Computed values

Crystal  Space group  System  Functional  Result  observed
PtPd6Hg  P4/mmm  -  DFT (LDA)  calculated band gap 0.00 eV  -
ScAgCu4  F-43m  -  hybrid DFT (HSE06)  volume 14.4 Å³/atom  -
Sc4AsS4  C2/m  -  DFT (r2SCAN)  elastic Debye temperature 464.5 K  -
hexagonal dilithium peroxide  -  started as P63/mmc  MACE-MPA-0 (machine-learned potential)  volume 8.7 Å³/atom  volume = 8.37 Å³/atom (diffraction)